Calculated properties

1. BaAu2O2 (space group I41/amd): PET-OMat-S (machine-learned potential) cell volume per atom 19.7 Å^3/atom
2. PbCdSn2Se4 (space group C2/m), +3% biaxial strain in the (010) plane: hybrid DFT (HSE06) cell volume per atom 28.0 Å^3/atom
3. ordered GaAs0.6Sb0.4 (space group R3m): DFT (r2SCAN) formation energy -0.33 eV per atom
4. Ba2H3Br (space group P-3m1), on the lattice of Ba2H3I: DFT (r2SCAN) static k value 13.0
5. BaZrN2 (space group I-42d): DFT (PBEsol) cell volume per atom 19.0 Å^3/atom
6. ordered chalcopyrite ZnSnP2: PET-OMat-S+D3(BJ) (machine-learned potential) κl,avg (300 K) 39.35 W/m·K, κph(300 K) perpendicular to the c axis 39.27 W/m·K, phonon thermal conductivity along the c-axis at 300 K 39.51 W/m·K, Tr(κL)/3 at 300 K with zero isotopic mass variance 45.54 W/m·K [measured: thermal conductivity = 4.2 W/(m K) (polycrystal, 300 K, flash thermal diffusivity)]
7. CuCrO2 (space group Cmcm), -1.5% uniaxial strain along [100]: PBEsol+DMFT maximum dynamically screened moment of a d shell in the paramagnetic state 2.884 μB, max. instantaneous d moment 3.037 μB
8. ZnMoN2 (space group P63mc), +3% biaxial strain in the (10-10) plane, other dimensions held: optB86b-vdW average DOS within approximately ±0.2 eV of the Fermi level 0.055 states/eV per atom
9. ordered AlP0.6As0.4 (space group I-4m2): PET-OMAD-S (machine-learned potential) Voigt–Reuss–Hill shear modulus 39.49 GPa, E_VRH 101.2 GPa, stiffness matrix element C11 138.7 GPa, stiffness matrix element C12 34.67 GPa, stiffness matrix element C13 59.46 GPa, stiffness matrix element C33 110.8 GPa
10. Rh3Sn (space group Pm-3m): SevenNet-0 (machine-learned potential) cell volume per atom 15.6 Å^3/atom
11. HfZrS2Se2 (space group C2/m): r2SCAN+rVV10 cell volume per atom 24.2 Å^3/atom
12. Au6As2O6SeS (space group R3): hybrid DFT (HSE06) formation energy -0.29 eV per atom